## tetragonal platinum monosulfide, at a pressure of 2.5 GPa
GFN1-xTB (tight binding) results
remark: doubtful: it relaxed to a cell whose proportions differ from the given one's by over 8%
volume: 18.2 Å³/atom
measured: PtS (P42/mmc) at ambient pressure: volume = 18.36 Å³/atom (diffraction)

## wurtzite MgSe (P63mc)
optB88-vdW results
volume: 27.0 Å³/atom

## cuprite (copper(I) oxide), at a pressure of 8 GPa
rigid-ion Morse (force field) results
volume: 12.2 Å³/atom
measured: Cu2O (Pn-3m) at ambient pressure: volume = 12.96 Å³/atom (diffraction)

## Cu$_{3}$Al (Pm-3n)
AM05 results
volume: 12.1 Å³/atom

## SnHgS2 (P-4m2)
DFT (LDA) results
volume: 28.1 Å³/atom

## zincblende aluminum arsenide (F-43m)
PET-OMat-S (machine-learned potential) results
volume: 23.6 Å³/atom
measured: volume = 22.67 Å³/atom (diffraction)

## beta′-MgAg
PET-MAD-S 1.6 (machine-learned potential) results
volume: 18.0 Å³/atom
measured: volume = 18.00 Å³/atom (diffraction)

## half-Heusler TiNiGe (F-43m)
DFT (r2SCAN) results
volume: 14.8 Å³/atom

## B$_{3}$N$_{2}$As (I-4m2), ε$_{biax}$ = +0.8% in the (001) plane
GFN1-xTB (tight binding) results
volume: 8.3 Å³/atom

## ordered In$_{0.25}$Ga$_{0.75}$Sb (P-43m)
DFT (r2SCAN) results
volume: 30.5 Å³/atom

## perovskite-type YRh$_{3}$B
DFT (LDA) results
volume: 14.0 Å³/atom
measured: volume = 14.44 Å³/atom (diffraction)

## WMoN (R3m)
DFT-PBE results
volume: 12.2 Å³/atom

## gamma-MoC (P-6m2)
DFT-PBEsol results
volume: 10.2 Å³/atom

## ordered Mg$_{0.5}$Zn$_{0.5}$O (P4/mmm)
SCAN results
volume: 9.5 Å³/atom

## platinum monogermanide (PtGe) (P6$_{3}$mc)
PET-OMAD-S (machine-learned potential) results
volume: 17.0 Å³/atom
measured: PtGe (Pnma): volume = 16.08 Å³/atom (diffraction)

## RuCuNb2 (P4/mmm)
DFT (r2SCAN) results
volume: 15.4 Å³/atom

## TaRhW$_{2}$ (P4/mmm)
DFT-PBEsol results
volume: 15.7 Å³/atom

## ZrCu (P4/nmm)
AM05 results
volume: 16.7 Å³/atom

## hcp hafnium (P6$_{3}$/mmc)
PET-OMAD-S (machine-learned potential) results
volume: 21.7 Å³/atom
measured: volume = 22.35 Å³/atom (diffraction)

## ordered Ta$_{0.5}$Nb$_{0.5}$C (P-6m2)
DFT (r2SCAN) results
volume: 13.1 Å³/atom

## AlB2-type MgB2 (P6/mmm)
DFT-PBEsol results
volume: 9.5 Å³/atom
measured: volume = 9.68 Å³/atom (diffraction)

## Tl$_{2}$CdCl$_{4}$ (I4/mmm)
PET-OMat-S (machine-learned potential) results
volume: 31.8 Å³/atom

## ordered In$_{0.5}$Ga$_{0.5}$N (R-3m), +2% uniaxial deformation along [0001]
GFN1-xTB (tight binding) results
volume: 12.7 Å³/atom

## Al$_{2}$PN (R3m)
DFT-PBEsol results
volume: 15.0 Å³/atom

## wurtzite boron nitride, at a pressure of 8 GPa
DFT-PBEsol results
volume: 5.8 Å³/atom
measured: BN (F-43m) at ambient pressure: volume = 5.91 Å³/atom (diffraction)

## B19 WIr
DFT (r2SCAN) results
volume: 14.9 Å³/atom
measured: volume = 14.78 Å³/atom (diffraction)

## Mg8Si3Ge (Pm-3m)
PET-OMAD-S (machine-learned potential) results
volume: 21.2 Å³/atom

## hexagonal-diamond germanium
DFT-PBE results
volume: 23.9 Å³/atom
measured: Ge (Fd-3m): volume = 22.63 Å³/atom (diffraction)

## titanium orthosilicate (TiSiO$_{4}$) (I-4m2), +2.4% uniaxial deformation along [110]
DFT (r2SCAN) results
volume: 10.1 Å³/atom

## SrGaSiH (P3m1), ε$_{biax}$ = +2% in the (0001) plane
r2SCAN+D3(BJ) results
volume: 19.0 Å³/atom
measured: unstrained SrGaSiH (P3m1): volume = 19.00 Å³/atom (diffraction)

## Pt (Fm-3m)
DFT-PBE results
volume: 15.7 Å³/atom
measured: volume = 15.08 Å³/atom (diffraction)

## LaB6 (Pm-3m)
DFT (r2SCAN) results
volume: 10.2 Å³/atom
measured: volume = 10.26 Å³/atom (diffraction)